ordered Mg0.5Cd0.25Zn0.25O (space group P4/mmm) was studied in GGA-PBEsol, where its shear modulus (Hill average) equals 79.34 GPa, its Young's modulus (Hill average) equals 204.0 GPa, its elastic constant C11 equals 247.9 GPa, its elastic constant C12 equals 115.5 GPa and its elastic constant C13 equals 112.5 GPa. AlInO3 (space group R3c) was studied in DFT-LDA, where its calculated band gap equals 2.45 eV. Within GGA-PBE, ordered Mg0.5Zn0.5O (space group Pm) is found to have a lattice constant a of 5.693 Å, a lattice constant b of 3.301 Å, a lattice constant c of 10.46 Å, a density of 4.114 g/cm³, a mean distance to the nearest neighbour of 1.991 Å and a β of the conventional cell of 90.00 °. ordered In0.5Ga0.5As0.75Sb0.25 (space group Cm) was studied in SevenNet-l3i5 (machine-learned potential), where its volume equals 28.1 Å³ per atom. Sn2BiTaO6 (space group R-3) was studied in GGA-PBEsol, where its volume equals 14.8 Å³ per atom. MoN2Nb (space group R-3m) was studied in PET-OMat-S (machine-learned potential), where its formation energy equals -0.51 eV per atom. Within HSE, F2OTi (space group P4/mmm) (at 1.5 GPa) is found to have a calculated smallest direct gap of 3.829 eV. Al2Mo3Nb3 (space group R32) was studied in GGA-PBEsol, where its formation energy equals -0.23 eV per atom. Within PET-OMAD-S (machine-learned potential), GaSc2BN4 (space group P3m1) is found to have a volume of 11.5 Å³ per atom. Experimentally, KBe2BO3F2 (R32) has an optical gap of 8.43 eV (UV absorption edge). KBBF (KBe2BO3F2) (space group R32) was studied in GW (G0W0 from PBE), where its calculated band gap equals 9.03 eV. As measured, As2Mg3 (Pn-3m) has a volume of 22.70 Å³/atom (diffraction). Within r²SCAN, beta-As2Mg3 is found to have a volume of 21.1 Å³ per atom. Within SevenNet-0 (machine-learned potential), In3AlN4 (space group Pm) is found to have a volume of 14.6 Å³ per atom. Experiment gives unstrained CrN (orthorhombic antiferromagnetic, Pnma) an ordered moment of 2.36 μB (for Cr, neutron diffraction). Within DFT-LDA, CrN (space group I4/mmm) (+1% biaxial strain in the (001) plane, other dimensions held) is found to have a largest spin moment on one atom of 2.089 μB. Within r²SCAN, ordered Sr0.5Ca0.5RuO3 (space group P4/mmm) (at 8 GPa) is found to have a spin polarisation near the Fermi level of -77.28 %. A two-dimensional (2D) nanosheet of GeSe was studied in rev-vdW-DF2, where its ionization potential equals 4.71 eV. Within PET-OMat-S+D3(BJ) (machine-learned potential), ordered W0.5Mo0.5SSe (space group P3m1) (-3.6% biaxial strain in the (0001) plane, other dimensions held) is found to have an energy relative to the unstrained cell of 40.67 meV/atom and a mean in-plane stress, positive in tension of -10.56 GPa. Measurements on unstrained NaNbO3 (Pbcm) find a band gap of 3.4 eV (photoconductivity). tetragonal NaNbO3 (space group P4/mbm) (+2% biaxial strain in the (110) plane, other dimensions held) was studied in HSE06@PBE, where its calculated band gap equals 3.39 eV. FePt (space group Pm-3m) was studied in PET-OMat-S (machine-learned potential) (remark: not the ground state), where its elastic constant C11 equals 72.15 GPa, its elastic constant C12 equals 236.0 GPa and its elastic constant C44 equals 98.32 GPa. CsCl-type RuTa was studied in GGA-PBE, where its density of states within about 0.2 eV of the Fermi level equals 1.558 states/eV per atom and its mean Fermi velocity equals 3.338 10⁵ m/s. In the lab, NaO3Sb (R-3) shows a volume of 12.92 Å³/atom (diffraction). Within GGA-PBE, ilmenite NaO3Sb is found to have a volume of 14.0 Å³ per atom. O2PdZn (space group Pmna) (+2% biaxial strain in the (010) plane) was studied in HSE06@PBE, where its calculated smallest direct gap equals 2.774 eV. Within PET-MAD-S 1.6 (machine-learned potential), ordered In0.75Ga0.25N (space group Pm) (remark: without LO-TO splitting) is found to have a highest zone-center phonon frequency of 623 cm⁻¹. Within SevenNet-l3i5 (machine-learned potential), N4Zr3 (space group I-43d) is found to have a volume of 16.4 Å³ per atom. CdS3Sn (space group R32) (+4.5% shear strain between [0001] and [11-20]) was studied in GGA-PBEsol (remark: doubtful: the k-mesh, or the interpolation on it, may be too coarse), where its density of states within about 0.2 eV of the Fermi level equals 0.015 states/eV per atom.